Computed values

indium(II) telluride (space group I4/mcm)
functional: MACE-MPA-0 (machine-learned potential)
atomic volume: 33.9 Å^3/atom
experiment: InTe (Fm-3m): volume 29.22 Å³/atom (diffraction)

ceria (ceric oxide), (311)-oriented surface, 9.8 Å thick film
functional: HISS
calculated min. direct gap: 4.300 eV
experiment: bulk CeO2 (cubic fluorite, Fm-3m): smallest direct gap 3.27 eV (powder, UV-vis absorption)

Ti2ZnGe3 (space group Amm2)
functional: LDA
remark: doubtful: it includes the strain energy of another functional's geometry
E_form: -0.45 eV/atom

Pt3RhZr2Si4 (space group P-4m2), substitutional tungsten impurity at the zirconium site, site fraction 1/8
functional: PBEsol
substitution energy E_sub: 3.99 eV

AlAu5 (space group P-62m)
functional: HSE12s
remark: doubtful: the k-mesh, or the interpolation on it, may be too coarse
average DOS within approximately ±0.2 eV of the Fermi level: 0.245 states/eV per atom

SnGe4Si9 (space group R3m), neutral vacant silicon site (site 5 of 9), 42-atom supercell
functional: r²SCAN
average outward displacement of the defect's nearest neighbors: -0.567 Å
maximum atomic displacement in the host lattice: 2.000 Å

Rb5Cl4I (space group C2/m), (010) surface, 9.4 Å film
functional: HSE06
calculated E_gap: 4.65 eV

Mg2Pd4AuBi (space group R-3m)
functional: r2SCAN+SOC
remark: doubtful: it includes the strain energy of another functional's geometry
E_form: -0.45 eV/atom

Ni3V(0001) surface (space group P63/mmc), 8.2 Å thick film
functional: r2SCAN+rVV10
average DOS within approximately ±0.2 eV of the Fermi level: 0.896 states/eV per atom

MgSc3Ir2 (space group P4/mmm)
functional: r²SCAN
average DOS within approximately ±0.4 eV of the Fermi level: 0.468 states/eV per atom

Ag2PtMg6(10-10) surface (space group P-3m1), 16.2 Å thick film
functional: r2SCAN+SOC
remark: doubtful: it includes the strain energy of another functional's geometry
surface energy γ: 0.98 J/m^2

MgZn2HgSTe3 (space group Pm)
functional: SOGGA
remark: doubtful: the gap is so narrow that the bands may be inverted
m_e*: 0.06 mₑ

Nb3SiN (space group Cmcm), (110) surface, 9.4 Å film
functional: r²SCAN
surface energy γ: 2.45 J/m^2

Zn4NiPtScLa (space group Amm2)
functional: HSE06
average DOS within approximately ±0.4 eV of the Fermi level: 0.392 states/eV per atom
excess enthalpy over a mechanical mixture of Amm2 La2PtNiZn4 and Amm2 Sc2PtNiZn4: 45.71 meV/atom

ordered Mg0.8Zn0.2Se(100) surface (space group I-4m2), 8.3 Å thick film
functional: mBEEF
ionization energy: 6.60 eV

Sc5SiS5 (space group C2/m), neutral vacant scandium site (site 3 of 3), 44-atom supercell
functional: PBEsol
average DOS within approximately ±0.4 eV of the Fermi level: 0.183 states/eV per atom

Ni3Pt2(110) surface (space group I4/mmm), 7.6 Å thick film
functional: HSEsol
remark: doubtful: the cells may be in different spin or electronic states, so their differences needn't come from the stated change
magnetization M: 0.69 μB per atom

ZnRu4Ti3(11-20) surface (space group R-3m), 6.4 Å thick film
functional: r²SCAN
average DOS within approximately ±0.2 eV of the Fermi level: 0.709 states/eV per atom

YMg2 (space group I41/amd)
functional: r²SCAN
average DOS within approximately ±0.4 eV of the Fermi level: 0.867 states/eV per atom

Ta3Ge2(100) surface (space group P4/mbm), 3.4 Å thick film
functional: HSE03
work function: 4.36 eV

Al2Zn2Ca (space group I4/mmm)
functional: HSE06
calculated E_gap: 0.00 eV

Ag3CuAc4O4SeS3 (space group Cm)
functional: MACE-MPA-0 (machine-learned potential)
incompressibility: 66 GPa

RuTa2Sc(100) surface (space group Immm), 9.5 Å thick film
functional: LDA
average DOS within approximately ±0.2 eV of the Fermi level: 1.066 states/eV per atom

MgAu2ZnAl (space group P3m1)
functional: PBEsol
remark: without LO-TO splitting
highest optical phonon frequency at Γ: 311 cm^-1